{"formula": "cubic O6Ra2SeZn", "sg": "Fm-3m", "case": "fixed Ra2ZnTeO6 cell", "xc": "HISS", "remark": "doubtful", "calculated lowest direct band-gap energy E_dir [eV]": 1.810}
{"formula": "trigonal tin iodide SnI2", "sg": "P3m1", "xc": "DD-RSH-CAM", "calculated lowest direct band-gap energy E_dir [eV]": 2.624, "experiment": "SnI2 (layered 2H-PbI2 type (1T) monolayer, P-3m1): band gap 2.9 eV (monolayer, film, scanning tunnelling spectroscopy)"}
{"formula": "trigonal lithium hafnium chloride Li2HfCl6", "sg": "P-31m", "case": "fixed Li2HfBr6 cell", "xc": "HSE06+D3", "calculated lowest direct band-gap energy E_dir [eV]": 5.683}
{"formula": "trigonal calcium copper zinc phosphide Ca3Cu2Zn2P4", "sg": "P-3m1", "xc": "HSE06 hybrid DFT", "calculated lowest direct band-gap energy E_dir [eV]": 1.110}
{"formula": "hexagonal lithium oxide LiO", "sg": "P-6m2", "case": "strained +3% in shear between [0001] and [11-20]", "xc": "HSE06 hybrid DFT", "calculated lowest direct band-gap energy E_dir [eV]": 4.662, "E(ε) − E(0) [meV per atom]": 0.240, "shear stress [GPa]": 0.280, "experiment": "unstrained LiO (P63/mmc): optical gap 3.0 eV (powder, 295 K, UV/Vis diffuse reflectance)"}
{"formula": "tetragonal Pb2SSe", "sg": "I41/amd", "xc": "HSE06 hybrid DFT", "calculated lowest direct band-gap energy E_dir [eV]": 0.798, "experiment": "PbS0.5Se0.5 (alloy, Fm-3m): band gap 0.33 eV (300 K)"}
{"formula": "tetragonal BiCuOTe", "sg": "P4/nmm", "xc": "r2SCAN meta-GGA", "remark": "doubtful: the gap is so narrow that the bands may be crossed or inverted", "calculated lowest direct band-gap energy E_dir [eV]": 0.365}
{"formula": "SiGe9", "sg": "Cm", "xc": "HSE12s", "calculated lowest direct band-gap energy E_dir [eV]": 1.186, "directionally averaged hole effective mass (harmonic mean) [m₀]": 0.101}
{"formula": "trigonal scandium indium gallium nitride ScInGa2N4", "sg": "P3m1", "case": "at 4.5 GPa", "xc": "LAK", "calculated lowest direct band-gap energy E_dir [eV]": 1.803}
{"formula": "rhombohedral magnesium calcium sulfide MgCaS2", "sg": "R-3m", "xc": "r2SCAN meta-GGA", "calculated lowest direct band-gap energy E_dir [eV]": 4.197}
{"formula": "orthorhombic indium aluminum antimonide InAl3Sb4", "sg": "Amm2", "xc": "DFT (PBEsol)", "calculated lowest direct band-gap energy E_dir [eV]": 0.814}
{"formula": "sanmartinite (O4WZn)", "case": "uniaxial strain ∥ [001]: -2.4%", "xc": "HSE06 hybrid DFT", "calculated lowest direct band-gap energy E_dir [eV]": 4.464}